With r2SCAN+rVV10, we obtain for CsMn(SCN)3 in P21/c a ΔEf of -0.28 eV atom⁻¹.
Calculations on V4Ir4C3 in R-3m (no spin) with r²SCAN yield a ΔEf of -0.39 eV atom⁻¹.
With HSE06, we obtain for Li2PbGeS4 in I-42m a ΔEf of -0.90 eV atom⁻¹.
With HSEsol, we obtain for Ag7CuMg16Ga8Te32 in I-42m a ΔEf of -0.68 eV atom⁻¹.
Calculations on SbAsTe3 in Pnma with r2SCAN+D4 yield a ΔEf of -0.04 eV atom⁻¹.
Calculations on Ir2S7 in P21/m with r2SCAN+rVV10 yield a ΔEf of -0.38 eV atom⁻¹.
With r²SCAN, we obtain for Tl2PbZrS4 in C2/c a ΔEf of -1.06 eV atom⁻¹.
With r²SCAN, we obtain for Sr2IrO4 in Pbam a ΔEf of -2.12 eV atom⁻¹.
With r²SCAN, we obtain for Cr2GeC MAX phase in P63/mmc a ΔEf of -0.04 eV atom⁻¹.
Calculations on Ca7CuV8O16 in C2 with HSE06 yield a ΔEf of -2.60 eV atom⁻¹.
With PBEsol, we obtain for CaLa8Sc7O24 in P-1 a ΔEf of -3.49 eV atom⁻¹.
Calculations on Sr7Mn4InSb4O24 in P1 with HSE06 yield a ΔEf of -2.16 eV atom⁻¹.
Calculations on ScNi6Ge4 in R-3m with r²SCAN yield a ΔEf of -0.36 eV atom⁻¹.
With r2SCAN+rVV10, we obtain for Sc4SbTe4 in C2/m a ΔEf of -1.38 eV atom⁻¹.
With r²SCAN, we obtain for Sc3In5 in Cmmm a ΔEf of -0.47 eV atom⁻¹.
Calculations on Sr2Cu9Al in Cmmm with r²SCAN yield a ΔEf of -0.09 eV atom⁻¹.
With r2SCAN+rVV10, we obtain for Gd3GaO6 in Cmc21 a ΔEf of -3.41 eV atom⁻¹.
Experimentally, YGa (Cmcm) has a formation enthalpy of -140 kJ/mol, or -0.74 eV/atom (powder, high-temperature direct synthesis calorimetry). With PBEsol, we obtain for YGa in Cmcm a ΔEf of -0.70 eV atom⁻¹.
With PBEsol, we obtain for V7Sn in I4/mmm a ΔEf of -0.03 eV atom⁻¹.
With r²SCAN, we obtain for La2HfO5 in Pnma a ΔEf of -3.77 eV atom⁻¹.
With r²SCAN, we obtain for Ir2ZrSi in Cmcm a ΔEf of -1.01 eV atom⁻¹.
Calculations on Mg6PdIn3 in P4/mmm with r2SCAN+rVV10 yield a ΔEf of -0.24 eV atom⁻¹.
With r²SCAN, we obtain for LaScNiP2 in P-3m1 a ΔEf of -1.46 eV atom⁻¹.
With r2SCAN+D4, we obtain for molybdenum(VI) nitride trichloride in P-1 a ΔEf of -0.90 eV atom⁻¹.
With r²SCAN, we obtain for NbNi4Rh in Cm a ΔEf of -0.18 eV atom⁻¹.
With r²SCAN, we obtain for ZrCo4Al in F-43m a ΔEf of -0.26 eV atom⁻¹.
With HSE06, we obtain for Mg3Ta2O8 in C2/c a ΔEf of -2.90 eV atom⁻¹.
With HSE06, we obtain for LiNbO3-type zinc tin trioxide a ΔEf of -1.59 eV atom⁻¹.
Calculations on TmCuGa3 in I4mm with r²SCAN yield a ΔEf of -0.50 eV atom⁻¹.
With r²SCAN, we obtain for shandite-type Co3InSnS2 a ΔEf of -0.33 eV atom⁻¹.
Calculations on ZrPtZn in Cmcm with r²SCAN yield a ΔEf of -0.91 eV atom⁻¹.
Calculations on Cd2ZnS3 in Cc with r2SCAN+rVV10 yield a ΔEf of -0.84 eV atom⁻¹.